Calculated properties

With DFT (PBEsol), we obtain for BaMoP2O8 in C2/m a minimum distance from O to its nearest neighbors of 1.519 Å and a maximum first-shell O–neighbour separation r_max of 1.562 Å.

With PET-OMat-S (machine-learned potential), we obtain for TiAl in P-6m2 (-1% biaxial strain in the (0001) plane) a minimum optical phonon frequency ω_min at the Γ point (imaginary modes negative) of 179.9 1/cm.

Calculations on Ca2In3As3 in P4mm (+0.5% uniaxial strain along [110]) with DFT (PBEsol) yield a unit-cell edge length a of 4.432 Å, a unit cell dimension c of 9.417 Å, a ρ of 5.829 g/cm3, a ⟨dNN⟩ of 2.969 Å, a minimum distance from Ca to its nearest neighbors of 3.007 Å and a maximum first-shell Ca–neighbour separation r_max of 3.588 Å.

Calculations on CdZn5O6 in P3m1 with HSE06@PBE yield a theoretical min. direct gap of 1.780 eV.

Calculations on Hf5ZrN6 in P4/mmm with DFT (PBEsol) yield a density of states within about 0.4 eV of the Fermi energy of 0.298 states/eV per atom.

With PW91, we obtain for In2PAs in P-4m2 a volume of 28.4 Å3/atom.

With DFT (PBEsol), we obtain for YTiO3 in Pm-3m a B0 of 205 GPa. Measurements on YTiO3 (GdFeO3-type perovskite, Pnma) find a bulk modulus of 163 GPa (isothermal, from high-pressure compression).

With DFT (PBE), we obtain for LiNiO2 in C2/m (+3% biaxial strain in the (100) plane) a density of states within about 0.2 eV of the Fermi energy of 0.528 states/eV per atom, a Fermi velocity averaged over the Fermi surface of 1.633 10⁵ m/s, a spin polarization near the Fermi level of 99.98 % and a maximum local spin moment of 0.758 μB.

Calculations on YGaN2 in P-4m2 with DFT (PBEsol) yield a unit-cell edge length a of 3.457 Å, a unit cell dimension c of 4.833 Å, a ρ of 5.367 g/cm3 and a ⟨dNN⟩ of 2.064 Å.

With DFT (PBEsol), we obtain for MgSiP2 in P3m1 (on the lattice of MgSiAs2) a density of states within about 0.2 eV of the Fermi energy of 0.157 states/eV per atom and a Fermi velocity averaged over the Fermi surface of 2.002 10⁵ m/s.

With DFT (PBEsol), we obtain for rock salt TiC in Fm-3m (at 6 GPa) a volume of 9.7 Å3/atom. When TiC (Fm-3m) at ambient pressure is measured, the volume is 10.13 Å³/atom (diffraction).

With DFT (PBEsol), we obtain for CuSbTe2 in R-3m a volume of 24.6 Å3/atom.

With GW (G₀W₀@PBE), we obtain for zinc blende GaP in F-43m (-2% biaxial strain in the (001) plane) a theoretical band-gap energy of 2.01 eV. Experiment gives unstrained GaP (cubic, F-43m) a band gap of 2.26 eV (300 K).

Calculations on Ag2Cu3InSn2 in Pm (at 3 GPa) with DFT (r2SCAN) yield a density of states within about 0.2 eV of the Fermi energy of 0.320 states/eV per atom.

With DFT (r2SCAN), we obtain for Cs2LiScCl6 in R-3m (remark: doubtful) an electron band mass of 3.12 m0.

With DFT (PBE), we obtain for GaAlNP in P3m1 (+2.4% uniaxial strain along [11-20], other dimensions held) a theoretical band-gap energy of 0.00 eV.

Calculations on zinc-blende GaSb in F-43m (+3% uniaxial strain along [111]) with DFT (PBEsol) yield a minimum optical phonon frequency ω_min at the Γ point (imaginary modes negative) of 209.0 1/cm.

Calculations on VNiCu in Imm2 with DFT (PBEsol) yield a volume of 11.4 Å3/atom.

Calculations on CdZnO2 in P3m1 (+1.5% uniaxial strain along [0001]) with DFT (PBEsol) yield a ⟨ε⊥⟩ of -0.630 %.

Calculations on Eu4Au7Sn9 in P-4m2 with PBE+U yield a unit-cell edge length a of 4.783 Å and a unit cell dimension c of 23.01 Å.

Calculations on Fe2PtPd in Pmmm with DFT (r2SCAN) (remark: doubtful: it includes the strain energy of another functional's geometry) yield an E_f of -0.22 eV per atom.

Calculations on SnSi7C8 in R3m with GFN1-xTB (tight binding) yield a theoretical min. direct gap of 2.502 eV.

With WC, we obtain for K2PdC2 in P-3m1 (remark: doubtful) a harmonic mean of the directional hole effective masses of 0.746 m0.

Calculations on HfMo2WN2 in P4mm with DFT (PBEsol) yield a ρ of 13.14 g/cm3, a ⟨dNN⟩ of 2.156 Å, a unit-cell edge length a of 3.086 Å, a unit cell dimension c of 7.727 Å and an average first-shell bond length around the Mo site of 2.150 Å.